Crystal	Symmetry	Case	Functional	Remark	Result	measured
MAX-phase Ta₂GaC	-	ε_[0001] = +0.5%, uniaxial	GGA-PBE	-	density of states within about 0.2 eV of the Fermi level 0.392 states/eV per atom; energy relative to the unstrained cell 0.165 meV/atom; uniaxial stress, positive in tension 1.001 GPa	-
BaSrNb₄O₁₂	P2/m	-	GGA-PBEsol	-	mean distance from the Nb site to its 6 nearest neighbours 1.980 Å	-
MgZn7O8	Pm	-	GGA-PBE	-	hole mass (harmonic mean over directions) 0.554 m_e	-
Ir₂PtPdSi₄	Pm	(001)-plane biaxial strain: -3.6%	PET-MAD-S 1.6 (machine-learned potential)	-	energy relative to the unstrained cell 42.73 meV/atom; mean in-plane stress, positive in tension -13.79 GPa	-
Sn₅C₃	R3m	at 2 GPa	GGA-PBE	-	density of states within about 0.2 eV of the Fermi level 0.341 states/eV per atom	-
PtSn	Pm3̄m	-	GGA-PBEsol	-	computed band gap 0.00 eV	PtSn (B8_1, P63/mmc): band gap 0 eV (a metal, no gap)
AgBSi	P6₃/mmc	-	GGA-PBE	-	density of states within about 0.2 eV of the Fermi level 0.146 states/eV per atom	-
Mn₂GaAlSn₂	P4mm	-	r²SCAN	-	density of states within about 0.2 eV of the Fermi level 0.502 states/eV per atom; spin polarisation near the Fermi level -34.21 %; largest spin moment on one atom 3.459 μB	-
Hf₂TiC₃	P3̄m1	-	GGA-PBE	-	density of states within about 0.2 eV of the Fermi level 0.146 states/eV per atom	-
TaSiC₂	P3m1	(0001)-plane biaxial strain: +2.4%	GGA-PBEsol	-	strain normal to the (0001) plane -1.319 %	-
2H-WTe₂	-	-	rev-vdW-DF2	-	bulk modulus 39 GPa	-
Ti₂SiGe	Pmmm	under biaxial strain of +3% in the (001) plane, other dimensions fixed	SCAN	-	computed band gap 0.00 eV	-
Ge₅SiN₈	Pm	ε_[010] = +0.75%, uniaxial	HSE06@PBE	-	computed band gap 3.66 eV	-
Ge₂SnTiO₆	P4/mmm	-	MACE-MPA-0 (machine-learned potential)	-	energy of formation -1.60 eV/atom	-
Ag₅CuBi₂	Pm	-	GGA-PBEsol	-	density of states within about 0.2 eV of the Fermi level 0.325 states/eV per atom	-
Si₃C	R3m	uniaxial strain ∥ [11̄00]: -4.5%, transverse dimensions constant	Tersoff (force field)	-	energy relative to the unstrained cell 18.72 meV/atom; uniaxial stress, positive in tension -9.505 GPa	-
SrCaHf₂O₆	P4/mmm	-	r²SCAN	doubtful	hole mass (harmonic mean over directions) 1.306 m_e	-
Cd2SSe	P3m1	-	DFT-LDA	-	computed smallest direct gap 0.506 eV	-
Sb₂O₄Se	C2/m	at 6 GPa	GGA-PBEsol	-	density of states within about 0.2 eV of the Fermi level 0.325 states/eV per atom	-
rocksalt SnS	-	-	MACE-MPA-0 (machine-learned potential)	-	shear modulus (Hill average) 21.04 GPa; Young's modulus (Hill average) 56.29 GPa; elastic constant C11 117.5 GPa; elastic constant C12 28.09 GPa; elastic constant C44 12.01 GPa; Poisson's ratio (Hill average) 0.338	SnS (Pnma): shear modulus 14.5 GPa (ultrasonic pulse echo), Young's modulus 39.6 GPa (ultrasonic pulse echo), Poisson's ratio 0.37 (ultrasonic pulse echo)
WMoTe₂S₂	-	2D sheet	GGA-PBE	-	density of states within about 0.2 eV of the Fermi level 0.332 states/eV per atom	-
cubic CsPbBr₃	Pm3̄m	ε_[110] = +2%, uniaxial	GGA-PBE	-	energy relative to the unstrained cell 0.766 meV/atom; uniaxial stress, positive in tension 0.292 GPa	-
wurtzite GaP	P63mc	+1% uniaxial strain along [1-100]	PET-OMAD-S (machine-learned potential)	-	volume 20.2 Å³/atom	unstrained GaP (F-43m): volume 20.24 Å³/atom (diffraction)
Hf2Zr3O10	R-3m	at 2 GPa	GGA-PBEsol	-	lattice constant a 3.561 Å; lattice constant c 43.61 Å; density 8.225 g/cm³; mean distance to the nearest neighbour 2.172 Å; shortest distance from O to its first shell of neighbours 2.160 Å; longest distance from O to its first shell of neighbours 2.200 Å	-
TaNb₂P₃	I4/mmm	-	PET-OMAD-S (machine-learned potential)	-	bulk modulus 173 GPa	-
PtSe₂	-	2D sheet	DFT-LDA	-	computed smallest direct gap 1.555 eV	-
Cu₂TaNbO₆	R3	-	GGA-PBE	-	density 7.300 g/cm³; mean distance to the nearest neighbour 2.006 Å; lattice constant a 5.222 Å; lattice constant c 14.36 Å; mean distance from the Cu site to its 6 nearest neighbours 2.448 Å	-
Fe₂Pt₃Ni₃	P4mm	uniaxial strain ∥ [001]: +2%, transverse dimensions constant	GGA-PBE	-	net moment 1.15 μB/atom	-
Ru₄Sn₃Si	R3	-	PET-OMat-S (machine-learned potential)	-	energy of formation -0.09 eV/atom	-
Ba2ZrTiO6	P4/mmm	-2% biaxial strain in the (110) plane	GGA-PBEsol	-	energy relative to the unstrained cell 13.50 meV/atom; mean in-plane stress, positive in tension -8.010 GPa	-
MoW₃S₂Se₆	-	2D sheet	GGA-PBE	doubtful	electron affinity 3.79 eV	-
Fe₂AlO₄ spinel	-	(111)-plane biaxial strain: +1.5%	GGA-PBEsol	-	volume 10.2 Å³/atom	-